formula; symmetry; functional; cell volume per atom [Å^3/atom]; experiment
trigonal KGeAs; P3m1; r2SCAN+rVV10; 27; -
rhombohedral Hg2ZrF6; R3; r²SCAN; 18; -
trigonal Re2Cu8Al5; P-3m1; r2SCAN+rVV10; 13; -
hexagonal Sr3NiGe5; P-62m; PBEsol; 23; -
monoclinic CuSi2P3; Cc; HSE06+D3; 17; -
rhombohedral BiXeI3; R3m; r2SCAN+rVV10; 47; -
rhombohedral ScBr3; R-3; r2SCAN+rVV10; 30; -
orthorhombic CaSc2O4; Pnma; r²SCAN; 12; volume 12.20 Å³/atom (diffraction)
cubic La4P3Se; Pm-3m; r2SCAN+rVV10; 28; -
tetragonal NaPF6; P42/mcm; r²SCAN; 12; NaPF6 (Fm-3m): volume 13.79 Å³/atom (diffraction)
trigonal MoAs2Te2; P3m1; HSE06; 29; -
rhombohedral Tc4Pt5B; R3m; r²SCAN; 14; -
RbBa3S4; Pm-3m; r²SCAN; 34; -
O3-type NaCoO2; -; r2SCAN+U; 9; -
hexagonal SrTl2; P63/mmc; r²SCAN; 32; volume 30.53 Å³/atom (diffraction)
tetragonal ordered Cs0.5Na0.5AgTe; I4/mcm; r²SCAN; 35; -